Calculated properties

## HgNbO₃ in C2/m
r²SCAN+D4 results
remark: without LO-TO splitting
highest zone-center phonon: 889 cm-1

## Hg₂Si₂O₅ in C2
HSE06 hybrid DFT results
remark: without LO-TO splitting
highest zone-center phonon: 1103 cm-1

## LiBO2 in I-42m
r²SCAN+rVV10 results
remark: without LO-TO splitting
highest zone-center phonon: 1511 cm-1

## Li₂GeO₃ (lithium metagermanate) in P6₁
r2SCAN meta-GGA results
remark: without LO-TO splitting
highest zone-center phonon: 807 cm-1

## LuCuSe₂ in P2/m
r2SCAN meta-GGA results
remark: without LO-TO splitting
highest zone-center phonon: 213 cm-1

## NaAuSe in Pmma
r2SCAN meta-GGA results
remark: without LO-TO splitting
highest zone-center phonon: 245 cm-1

## Sc(SCN)S in P2₁/m
DFT-LDA results
remark: without LO-TO splitting
highest zone-center phonon: 2008 cm-1

## Li₂BiInS₄ in P2/m
r2SCAN meta-GGA results
remark: without LO-TO splitting
highest zone-center phonon: 291 cm-1

## sodium cyanide phase III
r2SCAN meta-GGA results
remark: without LO-TO splitting
highest zone-center phonon: 2153 cm-1

## orthorhombic strontium hafnate in Pnma
r2SCAN meta-GGA results
remark: without LO-TO splitting
highest zone-center phonon: 813 cm-1

## Rb₃TaO₄ in Pnma
r²SCAN+rVV10 results
remark: without LO-TO splitting
highest zone-center phonon: 848 cm-1

## MoTeO₆ in Pc
r2SCAN meta-GGA results
remark: without LO-TO splitting
highest zone-center phonon: 1022 cm-1

## K₄CdP₂ in R3̄m
r²SCAN+rVV10 results
remark: without LO-TO splitting
highest zone-center phonon: 349 cm-1
experiment: highest zone-centre phonon 355 cm⁻¹ (powder, far-infrared absorption)

## AuScO2 in R-3m
r2SCAN meta-GGA results
remark: without LO-TO splitting
highest zone-center phonon: 667 cm-1

## Li₅H₄F in R3m
r2SCAN meta-GGA results
remark: without LO-TO splitting
highest zone-center phonon: 1144 cm-1

## corundum-type gallium oxide
r²SCAN+rVV10 results
remark: without LO-TO splitting
highest zone-center phonon: 707 cm-1
experiment: Ga2O3 (corundum, R-3c): highest zone-centre phonon 686.7 cm⁻¹ (film, Raman scattering)

## ordered CsGeBr₁.₅Cl₁.₅ in P3m1
r²SCAN+rVV10 results
remark: without LO-TO splitting
highest zone-center phonon: 267 cm-1

## TlHCO₂ (thallium formate) in C2/c
r2SCAN meta-GGA results
remark: without LO-TO splitting
highest zone-center phonon: 2859 cm-1

## NaUTeO₆ in C2/m
r2SCAN meta-GGA results
remark: without LO-TO splitting
highest zone-center phonon: 774 cm-1

## La₃BiO₆ in P3̄m1
HSE06 hybrid DFT results
remark: without LO-TO splitting
highest zone-center phonon: 507 cm-1

## Cs2InF5 in P4/mmm
r2SCAN meta-GGA results
remark: without LO-TO splitting
highest zone-center phonon: 488 cm-1

## BiPaO₄ in I4₁/amd
DFT (PBEsol) results
remark: without LO-TO splitting
highest zone-center phonon: 623 cm-1

## Na₄Ti₃OsO₁₂ in P2₁/c
r2SCAN meta-GGA results
remark: without LO-TO splitting
highest zone-center phonon: 886 cm-1

## LuAlF₆ in R3̄
r²SCAN+rVV10 results
remark: without LO-TO splitting
highest zone-center phonon: 635 cm-1